Calculated properties

When the (031) facet of SnGeSeS [Pmn2_1] is calculated with r²SCAN+rVV10, the surface formation energy is 0.38 J/m2. When CsSrLaNi6P6 [P4/nmm] is calculated with r2SCAN meta-GGA, the total magnetic moment per atom is 0.00 μB per atom. We ran r2SCAN meta-GGA on dolomite-type SrSn(BO3)2 and found that its V/N is 11.9 Å³ per atom. In experiments on SrSn(BO3)2 (R-3), the volume is 11.82 Å³/atom (diffraction). When Ba8AgP5 [P2221] is calculated with Slack's formula on r²SCAN+rVV10's elastic constants, the lattice thermal conductivity estimated with the Slack equation at 300 K is 1.2 W/mK. We ran r2SCAN meta-GGA on LiNi7O8 [Fm-3m] and found that its V/N is 8.8 Å³ per atom. We ran r2SCAN meta-GGA on Cu11Zn3GeS15 [P31m] and found that its photon-energy span of the hyperbolic band is 0.29 eV, its CIELAB chroma C*ab is 8, its CIE 1976 lightness (L*) is 55, its colour coordinate a* is -3, its b* value is -7 and its minimum plasma energy over polarizations is 0.26 eV. We ran r2SCAN meta-GGA on SrGe2O5 [Pbam] and found that its E_f is -2.22 eV/atom. When ZrSn3O8 [P2] is calculated with r2SCAN meta-GGA, the bulk modulus B is 191 GPa.